HSE06+D3(BJ) gives a Pt$_{Hf}$ center (site 2 of 3) in Hf3 S7 Se1 Zr1 (Pm, No. 6) (1 in 6) a calculated widest DOS gap near the Fermi level E$_F$ of 1.405 eV and a calculated energy gap between occupied and unoccupied states of 1.405 eV.
evGW0@r²SCAN predicts that Cd2 Mg2 Se3 Te1 (Cm, No. 8) has a calculated widest DOS gap near the Fermi level E$_F$ of 2.267 eV and a calculated energy gap between occupied and unoccupied states of 2.267 eV.
rVV10 gives a neutral Zr$_{Hf}$ center (site 1 of 3) in Hf3 S6 Se2 Zr1 (Pm, No. 6) (24-atom cell) a calculated widest DOS gap near the Fermi level E$_F$ of 0.677 eV and a calculated energy gap between occupied and unoccupied states of 0.677 eV.
MS0 predicts that a neutral Al vacancy (site 2 of 3) in InAl3P2As2 (Pm) (32-atom cell) has a calculated widest DOS gap near the Fermi level E$_F$ of 0.965 eV and a calculated energy gap between occupied and unoccupied states of 0.000 eV.
GW (G0W0@r²SCAN) gives a Bi$_{As}$ center in As2 Ca1 Ga2 (P6$_3$/mmc, No. 194) (6.25% Bi) a calculated widest DOS gap near the Fermi level E$_F$ of 0.443 eV and a calculated energy gap between occupied and unoccupied states of 0.443 eV.
hybrid DFT (HSE06) predicts that a Cl$_{S}$ center (next to 2 Ba and 4 Sr) in Ba1 S4 Sr3 (Cmmm, No. 65) (1 in 16) has a calculated widest DOS gap near the Fermi level E$_F$ of 3.323 eV and a calculated energy gap between occupied and unoccupied states of 0.000 eV.
hybrid DFT (HSE06) gives SnBiSe (P3m1) a calculated widest DOS gap near the Fermi level E$_F$ of 0.203 eV and a calculated energy gap between occupied and unoccupied states of 0.203 eV.
DFT (PBEsol) predicts that Mg12 N1 O29 W6 (Cm, No. 8) (remark: doubtful) has a calculated widest DOS gap near the Fermi level E$_F$ of 1.140 eV.
rVV10 predicts that Al1 In1 Se3 (Cc, No. 9) has a calculated widest DOS gap near the Fermi level E$_F$ of 0.712 eV and a calculated energy gap between occupied and unoccupied states of 0.712 eV.
When P4 Ru1 Si4 (P1) is measured, the optical gap is 1.9 eV (at an unstated temperature, by diffuse reflectance). hybrid DFT (HSE06) predicts that P4 Ru1 Si4 (P1, No. 1) has a calculated widest DOS gap near the Fermi level E$_F$ of 2.224 eV and a calculated energy gap between occupied and unoccupied states of 2.224 eV.
Hartree-Fock gives a Pb$_{Cu}$ center in Br1 Cu1 H6 N2 (C2/c, No. 15) (1 in 4) (remark: doubtful) a calculated widest DOS gap near the Fermi level E$_F$ of 7.664 eV.
DFT (r2SCAN) predicts that a Sn$_{In}$ center (site 1 of 2) in Al1 In2 P3 (C222$_1$, No. 20) (1 in 8) has a calculated widest DOS gap near the Fermi level E$_F$ of 1.196 eV and a calculated energy gap between occupied and unoccupied states of 0.000 eV.